First-principles data

Formula, Symmetry, Case, Theory, Remark, Result, expt.
orthorhombic Pb2ZrTiO6, Amm2, -, DFT (PBEsol), -, calculated band gap 2.20 eV, -
PdNiAg2, Pmmm, no spin, DFT (PBEsol), -, calculated band gap 0.00 eV, -
orthorhombic RuGe2, Cmce, +1% equibiaxial strain in (001), PET-MAD-S 1.6 (machine-learned potential), -, volume 16.1 Å³/atom, -
alpha-quartz SiO2, -, uniaxial strain ε = -3.6% along [0001], PBE+D3, -, "energy relative to the unstrained cell 5.547 meV/atom; uniaxial stress, positive in tension -3.918 GPa", -
orthorhombic EuNdSi9, Pmmn, -, PBE+U, 4f levels left out, "calculated gap between filled and empty bands at the mesh's k-points, which can be wider than the band gap (0 if under 0.1 eV) 0.00 eV", -
WMoO6, P21/m, at 4 GPa, DFT (PBE), -, change in volume -3.652 %, -
hexagonal LaCrGe3, P6_3/mmc, FM spin arrangement, DFT (PBE), -, magnetic moment 0.27 μB/atom, "LaCrGe3 (hexagonal, P63/mmc): saturation moment per atom 0.25 μB"
trigonal LiBSe2, P3m1, +3% equibiaxial strain in (0001), r²SCAN0, -, calculated band gap 1.43 eV, -
monoclinic Ga3Nb3N8, Pm, -2% equibiaxial strain in (100), DFT (PBE), -, "energy relative to the unstrained cell 6.369 meV/atom; mean in-plane stress, positive in tension -3.632 GPa", -
MnCoNi6, Pmm2, -1% uniaxial strain along [010], DFT (PBEsol), -, lattice constant a 4.016 Å; lattice constant b 4.886 Å; lattice constant c 4.305 Å; density 9.161 g/cm³; mean distance to the nearest neighbour 2.424 Å; shortest distance from Ni to its first shell of neighbours 2.394 Å, -
tetragonal LaYTi2O6, I-42m, -, MACE-MPA-0 (machine-learned potential), -, formation energy -3.32 eV/atom, -
cubic Ba2SnTiO6, Fm-3m, +1% equibiaxial strain in (001), PBE0, -, calculated smallest direct gap 4.893 eV, -
trigonal CoPdCu, P-3m1, +1.5% equibiaxial strain in (0001), EAM (force field), -, "energy relative to the unstrained cell 4.652 meV/atom; mean in-plane stress, positive in tension 3.746 GPa", -
tetragonal Ba2Sb, I4/mmm, -, PET-OMAD-S (machine-learned potential), -, elastic constant C44 11.27 GPa; Poisson's ratio (Hill average) 0.253; longitudinal speed of sound in a polycrystal 2.871 km/s; transverse speed of sound in a polycrystal 1.651 km/s; elastic Debye temperature 158.0 K, -
orthorhombic OsSe2, Pnnm, -, GW (G₀W₀@PBEsol), -, calculated smallest direct gap 0.577 eV, -
tetragonal InCuO, P-42m, -, MACE-MPA-0 (machine-learned potential), without LO-TO splitting, highest zone-center phonon 592 cm-1, -
half-Heusler TiCoSb, F-43m, -2.4% equibiaxial strain in (111), DFT (PBE), -, lattice constant a 5.839 Å; density 7.638 g/cm³; mean distance to the nearest neighbour 2.502 Å; shortest distance from Co to its first shell of neighbours 2.494 Å; longest distance from Co to its first shell of neighbours 2.627 Å; strain normal to the (111) plane 2.127 %, "unstrained TiCoSb (half-Heusler, MgAgAs type, F-43m): a = 5.882 Å (ceramic, 300 K, X-ray powder diffraction with Ge standard)"
trigonal ordered Cd0.25Zn0.75S, P3m1, -, DFT (PBE), -, lattice constant a 3.923 Å; lattice constant c 12.96 Å; density 4.200 g/cm³; mean distance to the nearest neighbour 2.378 Å, -
orthorhombic ordered ZnS0.5Se0.5, Pmn2_1, -, DFT (PBEsol), -, volume 20.7 Å³/atom, -
rock-salt GeSe, Fm-3m, -, DFT (PBEsol), -, volume 21.4 Å³/atom, GeSe (Pnma): volume 22.57 Å³/atom (diffraction)
hexagonal ordered In0.75Ga0.25N, P6_3mc, +1% equibiaxial strain in (10-10), DFT (LDA), -, "energy relative to the unstrained cell 2.168 meV/atom; mean in-plane stress, positive in tension 2.654 GPa", -
Sc2Ge2Te5, P-3m1, -, rev-vdW-DF2, -, hole mass (harmonic mean over directions) 0.764 m_e, -
monoclinic Ir4Ni4Ge3Si5, Pm, -, PET-OMat-S (machine-learned potential), -, volume 14.0 Å³/atom, -
B2 VRu, Pm-3m, -, DFT (PBEsol), -, "density of states within about 0.2 eV of the Fermi level 1.549 states/eV per atom; mean Fermi velocity 3.111 10⁵ m/s; Drude plasma energy (mean over directions) 6.010 eV; resistivity times mean free path, ρλ (mean over directions) 5.051 10⁻¹⁶ Ω m²", -
C3Si, P-4m2, -1% biaxial strain in the (001) plane, RPBE, -, "energy relative to the unstrained cell 3.110 meV/atom; mean in-plane stress, positive in tension -6.027 GPa", -
orthorhombic KLaZr2O6, Pmm2, at 2 GPa, DFT (PBEsol), -, lattice constant a 4.066 Å; lattice constant b 8.256 Å; lattice constant c 4.098 Å; density 5.510 g/cm³; mean distance to the nearest neighbour 2.170 Å; shortest distance from K to its first shell of neighbours 2.843 Å, -
trigonal Hf3S4Se2, P-3m1, -, SevenNet-l3i5+D3(BJ) (machine-learned potential), -, volume 22.5 Å³/atom, -
Cu2InGaO4, P-3m1, -, DFT (r2SCAN), -, volume 12.3 Å³/atom, -
NaCl-type CuCl, -, -, hybrid DFT (HSE06), -, calculated smallest direct gap 4.274 eV, CuCl (F-43m): band gap 3.4 eV
Cd7Si, P4/mmm, +0.5% uniaxial strain along [001], DFT (PBEsol), -, calculated band gap 0.00 eV, -
Ba2LaTaO6, C2/m, +2% biaxial strain in the (001) plane, DFT (PBEsol), -, "energy relative to the unstrained cell 6.635 meV/atom; mean in-plane stress, positive in tension 3.381 GPa", -
full-Heusler Co2CrSi, -, -, DFT (LDA), without LO-TO splitting, highest zone-center phonon 331 cm-1, -